DFT results

Formula, Symmetry, System, Method, Remark, Result, experiment
GaAl2N3, Cm, electrons, HSE06 + SOC, -, Seebeck coefficient at 300 K (doping 1e+18 per cm³) -329 μV/K; Seebeck coefficient at 300 K (doping 1e+19 per cm³) -148 μV/K; Seebeck coefficient at 300 K (doping 1e+20 per cm³) -40 μV/K, -
SrVMoO6, P1, -, r²SCAN+U, without LO-TO splitting, highest zone-center phonon frequency 808 cm⁻¹, -
SnI2, C2/m, -, r²SCAN+rVV10, -, isochoric specific heat at 298 K 0.199 J/(g K), -
SrPdTeO₆, "P312, No. 149", absolute temperature 600 K, DFT (r2SCAN), -, frequency below which heat is carried in 100 nm grains (50%) 85 cm-1; frequency below which heat is carried in 100 nm grains (90%) 278 cm-1, -
SrRuIrO₆, "P312, No. 149", -, DFT (r2SCAN), -, volume 13.9 Å³ per atom, -
RbNdS₂, "R3̄m, No. 166", -, r²SCAN+rVV10, 4f levels left out, calculated least direct gap 2.97 eV, -
Cu₂CdGeSe₂S₂, "Fmm2, No. 42", CB electrons, HSE06 + SOC, -, Seebeck coefficient at 600 K (doping 1e+18 per cm³) -341 μV/K; Seebeck coefficient at 600 K (doping 1e+19 per cm³) -161 μV/K; Seebeck coefficient at 600 K (doping 1e+20 per cm³) -63 μV/K, -
CaRh₃B₂, "P6/mmm, No. 191", absolute temperature 300 K, DFT (r2SCAN), -, cubic forces at classical thermal displacements percent of harmonic 15; four phonon percent of heat carrying phonons scattering 12; tunnelling percent of conductivity 1, -
MgZn₂BeO₄, "I4̄2m, No. 121", CB electrons, r²SCAN + SOC, -, Seebeck coefficient at 900 K (doping 1e+18 per cm³) -494 μV/K; Seebeck coefficient at 900 K (doping 1e+19 per cm³) -298 μV/K; Seebeck coefficient at 900 K (doping 1e+20 per cm³) -126 μV/K, -
defect chalcopyrite ZnGa₂S₄, -, -, DFT (r2SCAN), -, powder d 13.5 pm/V; largest d with pump and harmonic polarised alike 18.5 pm/V; Miller ratio 0.148 pm/V, -
ThNCl, "P4/nmm, No. 129", absolute temperature 300 K, DFT (r2SCAN), -, lattice thermal conductivity (a) 11 W/(m K); lattice thermal conductivity (b) 11 W/(m K); lattice thermal conductivity (c) 1.8 W/(m K), -
Sc₂(HPO₃)₃, "P6₃/m, No. 176", -, DFT (r2SCAN), -, volume 13.8 Å³ per atom, "volume 13.52 Å³/atom (293 K, diffraction)"